Computed values

BaCaNH (P63mc) (+2.4% uniaxial strain along [0001], other dimensions held) was studied in HSE06 (remark: doubtful: two programs disagree under PBEsol), where its longest Ba–neighbour distance in the first coordination sphere equals 2.708 angstrom.

Within PBEsol, orthorhombic tridymite (SiO2) (C2221) (+1% uniaxial strain along [100]) is found to have an atomic volume of 15.6 Å^3/atom. Experiment gives unstrained SiO2 (C2221) a volume of 15.08 Å³/atom (diffraction).

C2N2S (Pbca) (+2% biaxial strain in the (100) plane) was studied in r²SCAN+D3(BJ), where its calculated bandgap equals 4.03 eV.

Within MACE-MPA-0 (machine-learned potential), MgZn4S4Te (I-4m2) (remark: without LO-TO splitting) is found to have a top zone-centre optical mode of 351 cm-1.

NbMo3Se7Te (P3m1) (-2% biaxial strain in the (0001) plane) was studied in GFN1-xTB (tight binding), where its average DOS within approximately ±0.4 eV of the Fermi level equals 0.383 states/eV per atom, its strain energy per atom equals 6.683 meV per atom and its average in-plane stress (tensile positive) equals -2.833 GPa.

Within PBEsol, Ti3SnC (Pm-3m) is found to have an average DOS within approximately ±0.2 eV of the Fermi level of 1.091 states/eV per atom.

Within HSE06, In5GaAlP7 (R3m) (remark: doubtful: it includes the strain energy of another functional's geometry) is found to have a formation energy from the elements of -0.38 eV/atom.

Within PBE0, InAl5As4Sb2 (P3m1) is found to have an atomic volume of 25.7 Å^3/atom.

Cu2HgPbS2Se2 (Fmm2) was studied in r²SCAN, where its atomic volume equals 23.8 Å^3/atom.

Within r²SCAN+rVV10, cubic perovskite KYbF3 is found to have an atomic volume of 16.0 Å^3/atom.

Cd2LuSbO6 (C2/m) was studied in MACE-MPA-0 (machine-learned potential), where its formation energy from the elements equals -2.04 eV/atom.

Within LDA, BaAgAlF6 (P312) (at 6 GPa) is found to have a calculated bandgap of 2.82 eV.